Calculated properties

compound & space group & case & theory & remark & average volume per atom [Å³ per atom] & observed \\
\hline
Pb$_2$SbTaS$_6$ & C2/m, No. 12 & - & PBE & - & 24.7 & - \\
VTaCSi & R3m, No. 160 & -2% strain applied along the [0001] axis & LDA & - & 12.4 & - \\
Co$_2$HfWO$_8$ & Amm2, No. 38 & - & PBE & not the ground state & 14.0 & - \\
CoNi3Si8 & C2/m & - & PBEsol & - & 12.8 & - \\
19H-SiC & - & - & r2SCAN & - & 10.3 & volume = 10.34 Å³/atom (diffraction) \\
β-TaNO & P2$_1$/c, No. 14 & (010) in-plane biaxial strain of +1.6% & PET-OMat-S (machine-learned potential) & - & 11.1 & unstrained TaNO (P21/c): volume = 10.66 Å³/atom (diffraction) \\
AgAl & Cmmm, No. 65 & - & PBEsol & - & 16.4 & AgAl (R-3m): volume = 17.18 Å³/atom (diffraction) \\
Pb$_2$FeBiO$_6$ & P4/mmm, No. 123 & - & PBEsol & - & 13.6 & - \\
TaNbSe5 & Amm2 & at 1.5 GPa & PBEsol & - & 26.9 & - \\
cubic WO$_3$ & - & - & PBEsol & - & 13.8 & WO3 (P21/c): volume = 13.22 Å³/atom (diffraction) \\
ordered W$_{0.75}$Mo$_{0.25}$O$_3$ & Pmm2, No. 25 & (001) in-plane biaxial strain of +0.8% & r2SCAN & - & 14.1 & - \\
Ga$_2$AlSb$_3$ & P3m1, No. 156 & - & PBEsol & - & 28.8 & - \\
HfNbB$_4$ & P6/mmm, No. 191 & - & PBEsol & - & 9.4 & - \\
CuNi$_2$O$_3$ & I4/mmm, No. 139 & - & MACE-MPA-0 (machine-learned potential) & - & 9.5 & - \\
PbGe7 & Pmm2 & - & PBEsol & - & 24.9 & - \\
AuCuSnSb & P3m1, No. 156 & - & PBEsol & - & 20.7 & - \\
CdPbTeSe & P-6m2, No. 187 & - & rev-vdW-DF2 & - & 38.5 & - \\
Hf$_2$TiVO$_8$ & P2/m, No. 10 & - & SevenNet-0 (machine-learned potential) & - & 11.6 & - \\
In3Ga3AlSb7 & R3m & -3% uniaxial strain along [0001] & CHGNet 0.3.0 (machine-learned potential) & - & 32.6 & - \\
Cu$_3$PSb & Pmm2, No. 25 & - & PBEsol & - & 16.6 & - \\
Na6GeS & P-6m2 & - & PBEsol & - & 25.2 & - \\
ordered WGe$_{0.5}$Si$_{1.5}$ & C2/m, No. 12 & +1.5% strain applied along the [100] axis & SevenNet-0 (machine-learned potential) & - & 14.2 & - \\
Al2PAs & P-4m2 & - & PBEsol & - & 21.6 & - \\
M-type YTaO$_4$ & - & - & r2SCAN & - & 12.3 & YTaO4 (P2/c): volume = 12.21 Å³/atom (diffraction) \\
SrMg$_2$N$_2$ & P4mm, No. 99 & -1% strain applied along the [100] axis & AM05 & - & 16.4 & - \\
SiO2 & I41/amd & at 1.5 GPa & non-SCC DFTB (tight binding) & - & 8.1 & SiO2 (P3121) at ambient pressure: volume = 12.58 Å³/atom (diffraction) \\
KLaTi$_2$O$_6$ & P4/mmm, No. 123 & - & r2SCAN & - & 11.9 & - \\
ordered Hf$_{0.25}$Zr$_{0.75}$S$_2$ & P1, No. 1 & - & MACE-MPA-0 (machine-learned potential) & - & 20.4 & - \\
TiSnS4 & P3m1 & +2% biaxial strain in the (0001) plane & MACE-MPA-0+D3(BJ) (machine-learned potential) & - & 21.2 & - \\
MnPtPdNi & Pmmm & - & PBEsol & - & 13.2 & - \\
Ge$_4$Si$_3$C & Cm, No. 8 & - & r2SCAN & - & 18.7 & - \\
ordered In$_{0.5}$Al$_{0.5}$P & R3m, No. 160 & -1.2% strain applied along the [11-20] axis & r2SCAN+rVV10 & - & 22.7 & - \\